Calculated properties

indium monophosphide (InP)
functional: PBEsol
remark: without LO-TO splitting
ω_max(Γ): 296 1/cm
measured: highest zone-centre phonon = 304 cm⁻¹ (at room temperature, by Raman scattering, on a single crystal)

Zn2HfSnO6 [R3], 8 GPa
functional: PBEsol
εs: 18.8

PtMg2 [Fm-3m], keeping the PtIn2 lattice
functional: LDA
D(E) averaged from about 0.2 eV below to about 0.2 eV above EF: 0.313 states/eV per atom
mean Fermi velocity ⟨vF⟩: 9.346 10⁵ m/s

ordered Hf0.5Zr0.5Ta1.5Nb0.5C3 [Cm], +2.25% [001] uniaxial strain
functional: SevenNet-0 (machine-learned potential)
atomic volume: 11.8 Å^3/atom

ordered RuGe0.5Si0.5 [P21], +1.6% [010] uniaxial strain
functional: HSE06@PBE
remark: doubtful: the step to a band edge, which was taken from another method's bands, may not hold here
computed bandgap energy: 0.17 eV
measured: unstrained RuGe0.5Si0.5 (alloy, P213): band gap = 0.2 eV (electrical transport)

MgZr2O5 [Cmcm], +0.75% biaxial strain in the (001) plane
functional: HSE06@PBE
computed direct band gap: 6.508 eV

La2MnVO6 [P4/mmm]
functional: vdW-DF-cx
D(E) averaged from about 0.2 eV below to about 0.2 eV above EF: 0.425 states/eV per atom
electron spin polarization in an energy window around EF: 23.93 %
maximum site-projected spin moment: 3.001 μB

ZrWN2 [P-3m1]
functional: MS2
remark: doubtful: it includes the strain energy of another functional's geometry
formation enthalpy: -0.82 eV atom⁻¹

yttrium digermanate (Y2Ge2O7) [C2/m]
functional: r2SCAN
computed bandgap energy: 4.77 eV

B20 CoSi [P213], -3% uniaxial strain along [001]
functional: GFN1-xTB (tight binding)
atomic volume: 11.4 Å^3/atom

PdTe2 [Pa-3]
functional: PET-OMat-S (machine-learned potential)
atomic volume: 24.9 Å^3/atom
measured: PdTe2 (P-3m1): volume = 23.90 Å³/atom (113 K, diffraction)

YLuTa2O8 [C2], under biaxial strain of +2.4% in the (001) plane
functional: HSE06@PBE
computed direct band gap: 6.267 eV

Y4AsO4Cl [P2/m], uniaxial ε_[010] = +1%, ε⊥ = 0
functional: LDA
hole effective mass mh* harmonically averaged over directions: 0.698 m0
E_strained − E_unstrained: 1.024 meV atom⁻¹
uniaxial stress (tension positive): 2.004 GPa

high cristobalite (silicon(IV) oxide), +2.4% [001] uniaxial strain
functional: r2SCAN
electron effective mass: 0.60 m0
measured: SiO2 (amorphous): electron mass = 0.5 m_e (film, tunnelling effective mass, thermally grown thin oxide, Fowler-Nordheim tunnelling)

IrO2 [P42/mnm], -2.25% biaxial strain in the (001) plane, other dimensions held
functional: LDA
D(E) averaged from about 0.2 eV below to about 0.2 eV above EF: 0.411 states/eV per atom
E_strained − E_unstrained: 23.13 meV atom⁻¹
mean in-plane stress (negative in compression): -17.11 GPa

Ta2O5 [Pmmn], +1.5% uniaxial strain along [001]
functional: GLLB-SC
computed bandgap energy: 4.72 eV
measured: unstrained Ta2O5 (phase not stated): band gap = 4.0 eV (approximate)

NbOCl3 [P-421m], +3.6% uniaxial strain along [100]
functional: LDA
computed direct band gap: 2.833 eV

double perovskite LiLa2RuO6
functional: TPSS
hole effective mass mh* harmonically averaged over directions: 2.294 m0
maximum site-projected spin moment: 1.929 μB
measured: ordered moment = 2.2 μB (for Ru, give or take 0.2, by neutron diffraction)

WFePtNi [P4mm]
functional: WC
D(E) averaged from about 0.2 eV below to about 0.2 eV above EF: 0.820 states/eV per atom
mean Fermi velocity ⟨vF⟩: 3.234 10⁵ m/s
electron spin polarization in an energy window around EF: -36.36 %
maximum site-projected spin moment: 2.847 μB

bismuth trisulfide (Bi2S3), freestanding sheet, -1% equibiaxial in-plane strain
functional: PBEsol+D3(BJ)
remark: doubtful
hole effective mass mh* harmonically averaged over directions: 0.436 m0

α-trisilicon tetranitride [P31c], under biaxial strain of +1.5% in the (0001) plane
functional: GFN1-xTB (tight binding)
computed bandgap energy: 4.86 eV
measured: unstrained Si3N4 (P31c): optical gap = 5.6 eV (powder, diffuse reflectance edge)

BaSrOSe [P4/mmm]
functional: LDA
atomic volume: 25.7 Å^3/atom

Mo4S7Se [Cm], +1.5% uniaxial strain along [010]
functional: GFN1-xTB (tight binding)
remark: doubtful: it relaxed to a cell whose proportions differ from the given one's by over 8%
atomic volume: 18.4 Å^3/atom

Co3PdFe3 [R3]
functional: PET-OMat-S (machine-learned potential)
frequency of the lowest Γ-point optical mode (negative values denote imaginary frequencies): 122.8 1/cm

MoSeTe [P-6m2], under biaxial strain of -3% in the (0001) plane
functional: B3LYP
computed direct band gap: 1.737 eV

FePt2Ni [P2/m]
functional: WC
magnetization M: 1.07 Bohr magnetons per atom

Pb3SnS4 [P4/mmm]
functional: HSE06
computed bandgap energy: 0.21 eV

PdPtNi6 [P4/mmm]
functional: optB88-vdW
computed bandgap energy: 0.00 eV

SnWO5 [Pm], under biaxial strain of -0.75% in the (001) plane
functional: PBEsol
remark: doubtful
electron effective mass: 0.48 m0

Ga3PAs2 [Pmn21]
functional: PBEsol
lattice constant a: 3.952 Å
b: 11.87 Å
lattice parameter c: 5.570 Å
ρ: 4.959 g/cm3
average distance from each atom to its closest neighbor: 2.398 Å

ordered Ba0.5Ca0.5TiO3 [P4/mmm], 4 GPa
functional: PBE
atomic volume: 12.1 Å^3/atom

dilithium chromate (Li2CrO4) [Cmcm]
functional: HSEsol
computed bandgap energy: 3.70 eV